Computed values

[HSE06] barium monoferrite (BaFe2S4), (100) surface plane, top layer S, then S and BaFe2, from the bulk band edges: IP = 6.59 eV
[r²SCAN] Cr4As3 [Cm], interchange of one As atom and one Cr atom, charge: 0: formation energy of a close antisite pair = 2.86 eV
[r²SCAN with HSE06 band edges] ZnGa2S4 (zinc thiogallate) [P-42m], S on the Ga site: transition level ε(2+/3+) measured from the VBM = 0.29 eV, transition level ε(2+/3+) measured down from the CBM = 2.88 eV, transition level ε(+/2+) measured from the VBM = 0.58 eV, transition level ε(+/2+) measured down from the CBM = 2.59 eV, transition level ε(0/+) measured from the VBM = 0.93 eV, transition level ε(0/+) measured down from the CBM = 2.24 eV
[r²SCAN with HSE06 band edges] ordered CdSiAs0.5P1.5 [C2], As vacancy: ZPL position for electron capture by a center of charge 0 = 1.16 eV, Franck–Condon relaxation energy on electron trapping by the 0 charge state = 0.64 eV, mean energy of the phonons coupled to electron capture by a center of charge 0 = 19 meV, classical barrier for nonradiative electron capture in the 0 charge state = 0.10 eV, peak emission energy Eem for electron capture at charge 0 (if radiative) = 0.52 eV, luminescence band width at room temperature for capture of an electron by the defect with charge 0 = 0.44 eV
[r²SCAN+rVV10] La8Ge3Se5 [R-3m], (01-12) surface plane, top layer La4Ge2Se2, then La4GeSe3: work function φ = 3.13 eV
[r²SCAN+U] Ca2GaMoO6 [P2_1/c], (001) surface plane, top layer a half layer of Ca2O2, then 2 O: position of filled surface states above the valence band edge = 0.15 eV, azimuthally averaged tensile surface stress = 0.0 N/m
[r²SCAN] Ba2IrPtIn4 [Amm2], (010) surface plane, top layer Ba2IrPtIn4, then Ba2IrPtIn4: Δz of surface Ir (positive away from the slab center) = -0.32 Å, Δz of surface Pt (positive away from the slab center) = -0.26 Å
[r²SCAN+rVV10 with HSE06 band edges] AgAlTeSe [I2_12_12_1], Ag vacancy, in the growth that favours it most: formation energy E_f of the defect with charge 0 for a Fermi level at the top of the valence band = 1.02 eV, formation energy E_f of the defect with charge -1 for a Fermi level at the top of the valence band = 1.12 eV
[r²SCAN+U] Ba2NiRhO6 [Fm-3m], (110) surface plane, top layer 2 O, then Ba2NiRhO2: local magnetic moment of the topmost Rh atoms = 1.06 μB, local magnetic moment of the topmost Ni atoms = 1.58 μB
[r²SCAN+rVV10 with HSE06 band edges] InAsSe3 [Cmc2_1], Sn dopant on an In site (remark: further charges may be stable): luminescence band width at room temperature for capture of a hole by the defect with charge -1 = 0.28 eV
[r²SCAN+rVV10 with HSE06 band edges] V2O5 (vanadium pentoxide) [C2/m], Si dopant on a vanadium site: number of unpaired electrons per defect of charge +2 = 1, number of unpaired electrons per defect of charge +1 = 0.00, number of unpaired electrons per defect of charge 0 = 1, number of unpaired electrons per defect of charge -1 = 0.00
[HSE06] ZnInGaO4 (indium gallium zinc oxide) [R3m], Na dopant on a Zn site (remark: further charges may be stable): transition level ε(0/+) measured from the VBM = 0.24 eV, transition level ε(0/+) measured down from the CBM = 2.80 eV, transition level ε(−/0) measured from the VBM = 0.63 eV, transition level ε(−/0) measured down from the CBM = 2.41 eV
[DD-RSH-CAM] orthorhombic BiSbSe3 [Pnma], Sb on the Bi site (remark: further charges may be stable): transition level ε(0/2+) measured from the VBM = 0.35 eV, transition level ε(0/2+) measured down from the CBM = 0.92 eV
[r²SCAN] Ho2Zn17 [R-3m], (10-11) surface plane, top layer Zn, then 4 Zn and, on the other side, top layer Zn, then 2 Zn: mean specific surface energy = 1.27 J/m2, mean tensile surface stress averaged over in-plane directions = 1.2 N/m
[r²SCAN with HSE06 band edges] theta-alumina [C2/m], O self-interstitial (remark: further charges may be stable): number of unpaired electrons per defect of charge 0 = 0.00, number of unpaired electrons per defect of charge -1 = 1, number of unpaired electrons per defect of charge -2 = 0.00
[r²SCAN+rVV10] C7H9Cl4Hg2NO [P-1], (010) surface plane, top layer H (out of CNH2), then H, C (out of 3 C), a half layer of C, H, H, CH, a half layer of C, 2 C (out of 3 C), H, CNH (out of CNH2) and O: azimuthally averaged tensile surface stress = 0.0 N/m
[HSE06] Bi2.571Sb1.429GeTe7 [P-3m1], random alloy: calculated energy band gap = 0.82 eV
[r²SCAN] NaI3O8 [P-4], small hole polaron: self-trapping energy EST = 0.60 eV, Et − Ev = 2.13 eV, distortion energy E_dist = 1.53 eV
[r²SCAN+U+rVV10] CdCl2-type nickel iodide, (10-11) surface plane, top layer I, then Ni, from the bulk band edges: IP = 6.47 eV
[r²SCAN] Ta2As [Pnnm], (110) surface plane, top layer As, then Ta: work function φ = 4.50 eV
[r²SCAN with HSE06 band edges] Ga5As3S3 [Pmm2], Ga vacancy, site 1a at 0 0 0: transition level ε(3−/2−) measured from the VBM = 1.16 eV, transition level ε(3−/2−) measured down from the CBM = 0.55 eV
[r²SCAN] perovskite BiRhO3, (011) surface plane, top layer a half layer of Rh, then O and Bi, from the bulk band edges: electron affinity = 3.65 eV
[r²SCAN] Ir4ZnB3 [Pmmm]: V/N = 11.5 Å³/atom [measured: volume = 11.44 Å³/atom (diffraction)]
[r²SCAN with HSE06 band edges] ordered CuAlSe1.5S0.5 [C2], Al vacancy, in the growth that favours it most: formation energy E_f of the defect with charge -3 for a Fermi level at the top of the valence band = 5.23 eV